DFT results

1. AlTa3N6 (C2/m): r2SCAN meta-GGA calculated band-gap energy 1.62 eV
2. Ga2IrO6 (P312): HSE06 hybrid DFT calculated band-gap energy 1.09 eV
3. K5SiN3 (P-62m): r2SCAN meta-GGA calculated band-gap energy 0.00 eV
4. CsCoO₂ (#19): HSE06 hybrid DFT calculated band-gap energy 3.32 eV
5. Cu₂TiO₃(SeO₃) (#2): r²SCAN+rVV10 calculated band-gap energy 1.29 eV
6. AgCd₂AlS₄ (#65): r²SCAN+rVV10 calculated band-gap energy 0.77 eV
7. SrZn₂MoN₄ (#40): r2SCAN meta-GGA calculated band-gap energy 2.28 eV
8. NiSc3O6 (R-3): HSE06 hybrid DFT calculated band-gap energy 2.56 eV
9. Al₃O₃N (#166): HSE06 hybrid DFT calculated band-gap energy 5.86 eV
10. Zr₄Sb₂O₁₁ (#15): r2SCAN meta-GGA calculated band-gap energy 2.26 eV
11. alumina (#9): HSE06 hybrid DFT calculated band-gap energy 5.79 eV; vs observed: Al2O3 (phase not stated): band gap 8.86 eV (perpendicular)
12. iron monoaluminide (#123): r2SCAN meta-GGA calculated band-gap energy 0.00 eV; vs observed: FeAl (Pm-3m): band gap 0 eV (metallic, no gap)
13. CsFeSiO₄ (#44): HSE06 hybrid DFT calculated band-gap energy 4.86 eV
14. GdIBr (#160): HSE06 hybrid DFT calculated band-gap energy 0.91 eV
15. CaB₂C₂ (#140): HSE06 hybrid DFT calculated band-gap energy 0.98 eV
16. rock-salt hafnium nitride (#225): r2SCAN meta-GGA calculated band-gap energy 0.00 eV; vs observed: band gap 0 eV (a metal, no gap)
17. Zr₂TiO₆ (#2): HSE06 hybrid DFT calculated band-gap energy 4.62 eV
18. Zn₃Fe₂SiS₈ (#4): HSE06 hybrid DFT calculated band-gap energy 2.16 eV
19. LiZn₂GaSe₄ (#121): HSE06 hybrid DFT calculated band-gap energy 2.81 eV
20. BiCuInSe₄ (#156): r²SCAN+rVV10 calculated band-gap energy 0.00 eV
21. vanadium dioxyfluoride (#1): DD-r²SCANH calculated band-gap energy 3.70 eV
22. LiMo₂AsS₃ (#6): r²SCAN+rVV10 calculated band-gap energy 1.40 eV
23. Ba₂As (#14): r²SCAN+rVV10 calculated band-gap energy 0.32 eV
24. Ti₄CrAl₃ (#123): r2SCAN meta-GGA calculated band-gap energy 0.00 eV